Computed values

Task: estimate the HSE06 result for chalcopyrite-type ZnSnP$_2$.
Answer: calculated E$_g$ (direct) 1.73 eV
Experimentally, ZnSnP2 (I-42d) has a band gap of 1.45 eV (298 K).

Task: estimate the HSE06 result for tetragonal K$_5$CuI$_4$ in I4/mmm.
Answer: calculated E$_g$ (direct) 2.55 eV

Q: What does HSE06 give for Zn3SeS2 in Cc?
A: The calculated E$_g$ (direct) is 2.90 eV, the calculated band gap in the presence of spin-orbit coupling is 2.83 eV, the ρ is 4.48 g/cm3 and the E$_{compound}$ − E$_{competing}$ phases is 6 meV per atom.

Task: estimate the HSE06 result for orthorhombic LaInO$_3$ in Pnma.
Answer: calculated E$_g$ (direct) 4.31 eV

Task: estimate the r²SCAN+rVV10 result for tetragonal CaTe in I$\bar{4}$m2.
Answer: calculated E$_g$ (direct) 2.74 eV

Q: What does HSE06 give for PbLa2Te4 in I-42d?
A: The calculated E$_g$ (direct) is 1.78 eV, the calculated band gap in the presence of spin-orbit coupling is 1.29 eV, the ρ is 7.20 g/cm3 and the E$_{compound}$ − E$_{competing}$ phases is 36 meV per atom.

Q: What does HSE06 give for FeSi-type RuSi in P2$_1$3?
A: The calculated E$_g$ (direct) is 0.83 eV, the ρ is 8.35 g/cm3 and the E$_{compound}$ − E$_{competing}$ phases is -105 meV per atom.
As measured, RuSi (P213) has a band gap of 0.31 eV (activated resistivity) and a density of 8.25 g/cm³ (FeSi type).

Task: estimate the HSE06 result for monoclinic CsCuSe$_2$ in P2$_1$/c.
Answer: calculated E$_g$ (direct) 1.46 eV

Q: What does HSE06 give for monoclinic Ag$_4$CdGe$_2$S$_7$ in Cc?
A: The calculated E$_g$ (direct) is 1.95 eV.

Task: estimate the HSE06 result for Bi2Te3 in C2/m.
Answer: calculated E$_g$ (direct) 0.68 eV
Experiment gives Bi2Te3 (R-3m) a smallest direct gap of 0.18 eV.

Task: estimate the HSE06 result for tetragonal LiAlGeTe$_4$ in I$\bar{4}$.
Answer: calculated E$_g$ (direct) 2.08 eV and calculated band gap in the presence of spin-orbit coupling 1.08 eV

Q: What does HSE06 give for Sr2MgWO6 in I4/m?
A: The calculated E$_g$ (direct) is 4.50 eV.
Experiment gives it an optical gap of 3.6 eV (onset of absorption, approximate).